DFT results

Calculations on orthorhombic Zr2Nb2MoAl in Amm2 with DFT (r2SCAN) yield an atomic volume of 19.0 Å^3/atom.

Calculations on trigonal LiAcSbH in P3m1 with DFT (r2SCAN) (remark: without LO-TO splitting) yield a maximum zone-center phonon frequency (no LO-TO splitting) of 740 cm^-1.

With r2SCAN+U, we obtain for rhombohedral NiF3 in R-3 a maximum local magnetic moment of 1.68 μ_B, a magnetization of 0.27 T and a min(E_non-FM) − EFM of 10 meV per magnetic atom.

Calculations on cubic CsMnCrBr6 in F-43m with r2SCAN+U+rVV10 yield a minimum VB1–VB2 splitting over states near the VBM of 0.00 eV, a mh* along the lightest direction of 1.43 mₑ, a largest principal effective mass of holes of 1.43 mₑ and an energy separation to the next band at the valence band maximum of 0.00 eV.

With r2SCAN+rVV10, we obtain for β-MnS in F-43m a net magnetic moment μ of 0.00 Bohr magnetons per atom.

Calculations on cubic La3SiBr3 in Pm-3m with DFT (r2SCAN) yield a phonon-limited resistivity at 300 K along the most conductive direction (r2SCAN) of 42.03 micro-ohm cm, a resistivity anisotropy ρ_max/ρ_min (r2SCAN) of 1, a r2SCAN electron-phonon resistivity at 77 K in the Ziman approximation of 7.33 micro-ohm cm, a r2SCAN relative temperature coefficient of the electron-phonon resistivity, d(ln ρ)/dT, at 300 K of 0.36 % per K, a Drude relaxation time at 300 K (r2SCAN) of 10.7 fs and a ħω_p (r²SCAN) of 3.29 eV.

Calculations on PbTe in P-6m2 with r2SCAN+rVV10 yield a calculated VBM–CBM gap of 0.76 eV. Measurements on PbTe (rock salt, Fm-3m) find a band gap of 0.19 eV (4 K, earlier experiment).

With r2SCAN+rVV10, we obtain for tetragonal Cs5KAs2 in P4/mmm a theoretical density of 4.38 g/cm^3, an E_hull (compound itself excluded from the hull) of 64 meV per atom and a cohesion energy of 1.77 eV/atom.

With hybrid DFT (HSE06), we obtain for tetragonal SnI2·2H2O in I-4m2 a calculated VBM–CBM gap of 1.49 eV.

Calculations on Li4Zn5Si3 in P-6m2 with r2SCAN+rVV10 yield an E_f of -0.12 eV/atom.

With r2SCAN+rVV10, we obtain for orthorhombic SrAc2Te3 in Immm a minimum plasma frequency over polarization directions of 3.31 eV, a solar absorptivity of a planar surface of 55 %, a LSPR quality factor −ε′/ε″ (λ = 633 nm) of 0.00, a reflectance at 633 nm of 7 %, a daylight transmittance at a film thickness of 200 nm of 18 % and a polarization-dependent reflectance difference (633 nm) of 8 points.

With hybrid DFT (HSE06), we obtain for rhombohedral LiLuO2 in R-3m an E_f of -2.94 eV/atom.

Calculations on 1T-Sc2CCl2 in P-3m1 with r2SCAN+rVV10 (remark: without LO-TO splitting) yield a maximum zone-center phonon frequency (no LO-TO splitting) of 607 cm^-1.

With DFT (r2SCAN), we obtain for cubic PrOs2 in Fd-3m an atomic volume of 19.0 Å^3/atom. Experiment gives it a volume of 18.75 Å³/atom (diffraction).

Calculations on rhombohedral HgZnTe2 in R3m with r2SCAN+rVV10 yield a lowest optical phonon frequency ω_opt(Γ) of 26 cm^-1 and a highest vibrational frequency of 190 cm^-1.

Calculations on La4O4Se3 in Amm2 (temperature: 300) with DFT (PBEsol) yield a phonon thermal conductivity κph in the best heat-conducting direction at 300 K (Boltzmann transport, PBEsol functional) of 5.98 W m⁻¹ K⁻¹, a lowest directional lattice thermal conductivity at 300 K (PBEsol) of 2.53 W m⁻¹ K⁻¹, a PBEsol ratio of κph along the most conductive direction to κph along the least conductive at 300 K of 2.4, a directionally averaged isotopically pure lattice thermal conductivity κ_lat at 300 K from the Boltzmann transport equation with the PBEsol functional of 4.46 W m⁻¹ K⁻¹, a mean frequency-normalised phonon broadening at 300 K from Boltzmann transport with the PBEsol functional of 1.7 % and a Λ50 (PBEsol phonon BTE, 300 K) of 20.2 nm.

Calculations on orthorhombic CsRbPtP2 in Cmcm with r2SCAN+rVV10 yield an E_f of -0.64 eV/atom.

Calculations on tetragonal K4OBr2 in I4/mmm with r2SCAN+rVV10 yield an E_f of -1.66 eV/atom.

Calculations on tetragonal MgPd6BBi in P4_2/mmc with PBEsol, quasi-harmonic to first order yield an average linear thermal expansion coefficient at 300 K (PBEsol) of 11.8 ppm/K, a linear thermal expansivity α averaged from 300 K to 1000 K using the PBEsol functional of 12.5 ppm/K, a GGA-PBEsol mean Grüneisen coefficient at 300 K of 2.11 and a thermal pressure coefficient αK_T at 300 K (PBEsol) of 5.38 MPa/K.

With the Wannier-Mott model (on r2SCAN's masses and permittivity), we obtain for rhombohedral CdBrF in R-3m an exciton binding energy in the hydrogenic Wannier model of 0.302 eV and a Wannier-Mott exciton radius of 7.0 Å.

Calculations on NaCl-type ZnSe with DFT (r2SCAN) yield a minimum plasma frequency over polarization directions of 2.37 eV and a solar absorptivity of a planar surface of 70 %.

Calculations on rhombohedral Sr4SnO6 in R-3c with HSE06, on the structure from r2SCAN yield an optical dielectric constant ε∞ calculated with HSE06 of 3.48.

With DFT (r2SCAN), we obtain for cubic Rh4H3 in Fd-3m an attenuation length at a wavelength of 30.4 nm from time-dependent DFT of 12.7 nm, an attenuation length at a wavelength of 58.4 nm from time-dependent DFT of 5.3 nm, a TD-DFT reflectivity R at λ = 30.4 nm of 1.63 % and a TD-DFT reflectivity R at λ = 58.4 nm of 16.6 %.

With DFT (r2SCAN), we obtain for rhombohedral AcCuO2 in R-3m an atomic volume of 19.8 Å^3/atom.

With hybrid DFT (HSE06), we obtain for orthorhombic KInGeTe4 in I222 a calculated lowest direct bandgap of 0.94 eV.

Calculations on orthorhombic AlSnO(BO3) in Pnma with r2SCAN+rVV10 yield an E_f of -2.59 eV/atom.

Calculations on orthorhombic Sc3NiC4 in Immm with DFT (r2SCAN) yield a minimum plasma frequency over polarization directions of 1.61 eV, a solar absorptivity of a planar surface of 53 %, a LSPR quality factor −ε′/ε″ (λ = 633 nm) of 0.16, a reflectance at 633 nm of 46 % and a daylight transmission through a film of thickness 10 nm of 46 %.

Calculations on cubic TiMoTc2 in Fm-3m with r2SCAN, from the optical spectrum yield a free-carrier plasma energy of 4.18 eV.

Calculations on hexagonal ThCuTl in P6_3mc with PBEsol with the coupling to phonons yield a Sommerfeld constant γ of 3.90 mJ/(mol K²).

With hybrid DFT (HSE06), we obtain for monoclinic VMoO5(OH) in Cm a calculated VBM–CBM gap of 4.38 eV.

Calculations on CaCo2O4 in P21/m (temperature: 300) with r2SCAN+U yield a largest eigenvalue of κ_lat (r2SCAN+U, phonon BTE, T = 300 K) of 40.55 W m⁻¹ K⁻¹, a lattice thermal conductivity along the least conductive direction at 300 K (r2SCAN+U) of 15.82 W m⁻¹ K⁻¹, a ratio of the largest to the smallest principal lattice thermal conductivity at 300 K in r2SCAN with a Hubbard U correction of 2.6, an orientation-averaged κph at 300 K with all elements monoisotopic (Boltzmann transport, r2SCAN with a Hubbard U correction) of 31.41 W m⁻¹ K⁻¹, an average frequency-normalised phonon broadening at 300 K at the r2SCAN+U level of 0.5 % and a relative contribution of phonon coherences to the lattice thermal conductivity at 300 K (BTE, r2SCAN+U) of 1 %.

Calculations on orthorhombic NaMgH3 in Pnma with DFT (r2SCAN) yield a net magnetic moment μ of 0.00 Bohr magnetons per atom.